Simulation summary

Mg₂Hg₂Zn₃S₇ (Cm, monoclinic) by DFT-r2SCAN => calculated lowest direct bandgap 1.797 eV
C₁₀H₁₄MgN₄O₈ (P-1, triclinic), under biaxial strain of -1.5% in the (001) plane by SevenNet-l3i5+D3(BJ) (machine-learned potential) => cell volume per atom 9.0 Å³/atom; vs experiment: unstrained C10H14MgN4O8 (P-1): volume 9.69 Å³/atom (293 K, diffraction)
GeSe₂ (P4₁2₁2, tetragonal), +4.5% [100]/[001] shear strain by DFT-HSE06 => calculated lowest direct bandgap 2.413 eV, optical transition energy (median) 5.487 eV; vs experiment: unstrained GeSe2 (P21/c): band gap 2.5 eV (crystalline)
Bi2TeO6 (Cmce) by PBEsol+D3(BJ) => calculated lowest direct bandgap 1.516 eV